According to r2SCAN, BaIrGa (P4/nmm) has a V/N of 25 Å³/atom.
According to r2SCAN, NdNi₂Sn₂ (I4/mmm) has a V/N of 20 Å³/atom. In experiments on it, the volume is 19.69 Å³/atom (diffraction).
According to r2SCAN, ScGeAsO₆ (P312) has a V/N of 10 Å³/atom.
According to r2SCAN, bismuth uranate (Bi₂UO₆) (Immm) has a V/N of 14 Å³/atom.